DFT results

DFT (PBEsol) predicts that LaCuAl2Ga (space group I4mm) (-3% biaxial strain in the (001) plane) (remark: without LO-TO splitting) has a highest phonon wavenumber at q = 0 (without LO–TO splitting) of 309 cm-1.
DFT-LDA predicts that CaMgGa3 (space group I-4m2, tetragonal) (remark: doubtful: it includes the strain energy of another functional's geometry) has a formation energy per atom of -0.42 eV per atom.
DFT-LDA predicts that ordered AlP0.25Sb0.75 (space group I-42m, tetragonal) (remark: without LO-TO splitting) has a highest phonon wavenumber at q = 0 (without LO–TO splitting) of 395 cm-1.
mBEEF predicts that RuPt2AuAl2 (space group P-4m2) (on the lattice of RuPt2CuAl2) has a theoretical band-gap energy of 0.00 eV.
DFT (PBEsol) predicts that Zr4NiSn (space group I422, tetragonal) (remark: without LO-TO splitting) has a highest phonon wavenumber at q = 0 (without LO–TO splitting) of 261 cm-1.
SevenNet-0 (machine-learned potential) gives Cs2Rb2OBr2 (space group I4/mmm, tetragonal) an elastic stiffness coefficient c44 of 0.33 GPa and a Poisson's ratio (Voigt–Reuss–Hill average) of 0.402.
hybrid DFT (HSE06) predicts that InSb-IV (space group Cmcm) (+2.4% uniaxial strain along [100]) has a theoretical band-gap energy of 0.00 eV. When unstrained InSb (zincblende, F-43m) is measured, the band gap is 0.18 eV (298 K).
SOGGA11 gives D019 MoIr3 a cell volume per atom of 14.5 Å³ per atom. Experimentally, it has a volume of 14.29 Å³/atom (diffraction).
DFT (PBEsol) gives MgBe7S5Se3 (space group P3m1, trigonal) a harmonic average of the effective mass of holes over crystal directions of 0.574 m₀, a Voigt–Reuss–Hill shear modulus of 46.14 GPa, an E_VRH of 116.8 GPa, an elastic stiffness coefficient c11 of 153.8 GPa and an elastic stiffness coefficient c12 of 50.61 GPa.
DFT-LDA gives Sc2CoPt3Ag2 (space group Fmmm, orthorhombic) (remark: doubtful: it includes the strain energy of another functional's geometry) an energy relative to the composition-weighted average of ScPt2Ag and ScCo2Ag in their P4/mmm forms of 4.314 meV/atom.
hybrid DFT (HSE06) gives Co2Ni4AlGe5 (space group I4/mmm, tetragonal) a net magnetization of 0.17 μ_B/atom.
SCAN predicts that MgZnO2 (space group Cmmm) (-0.75% biaxial strain in the (001) plane) has a theoretical min. direct gap of 2.510 eV. In experiments on MgZnO2 (alloy, P63mc), the band gap is 4.5 eV (film).
DFT (PBEsol) predicts that ZrWNb2 (space group Fm-3m, cubic) (remark: doubtful: two programs disagree under PBEsol) has an electron-phonon coupling constant λ of 1.239.
MGGAC predicts that Pt3Cu (space group P4/mmm, tetragonal) (with the lattice vectors of Au3Cu) has a density of states within about 0.2 eV of the Fermi energy of 1.488 states/eV per atom and an average band velocity magnitude at EF of 2.927 10⁵ m/s.
PET-OMAD-S (machine-learned potential) predicts that AsTeS (space group C2/m, monoclinic) (remark: doubtful: it relaxed to a cell whose proportions differ from the given one's by over 8%) has a formation energy per atom of -0.07 eV per atom.
AM05 predicts that Mg3Pt2Au (space group P4/mmm) (remark: without LO-TO splitting) has a highest phonon wavenumber at q = 0 (without LO–TO splitting) of 319 cm-1.
PBE0 gives InB4NAs4 (space group R3m) (+2.4% biaxial strain in the (10-10) plane) a cell volume per atom of 14.6 Å³ per atom.
PET-OMat-S (machine-learned potential) gives Pt2Fe7 (space group P-31m, trigonal) a formation energy per atom of 0.01 eV per atom.
DFT (PBEsol) predicts that strontium scandate (space group P21/m, monoclinic) has an average nearest-neighbor distance at the 6-coordinate Sc site of 2.107 angstrom.
TASK predicts that 1T-hafnium disulfide (space group P-3m1, trigonal) (P = 4 GPa) has a theoretical band-gap energy of 1.37 eV. As measured, HfS2 (1T layered, P-3m1) at ambient pressure has a band gap of 2.0 eV.
DFT (r2SCAN) gives chalcopyrite-type zinc silicon phosphide a theoretical band-gap energy of 1.57 eV. Experiment gives ZnSiP2 (I-42d) a band gap of 2.07 eV (chalcopyrite, pseudodirect).
DFT-LDA predicts that ordered LiAl0.5In0.5Se2 (space group I-4, tetragonal) has a harmonic average of the effective mass of holes over crystal directions of 0.569 m₀.
hybrid DFT (HSE06) gives δ-Al3Ni2 (space group P-3m1, trigonal) (-3% strain applied along the [11-20] axis) (remark: without LO-TO splitting) a highest phonon wavenumber at q = 0 (without LO–TO splitting) of 393 cm-1.
hybrid DFT (HSE06) gives CdSiTeO6 (space group P312, trigonal) a lowest q = 0 optical phonon frequency ν_opt (minus sign if imaginary) of 125.6 cm-1.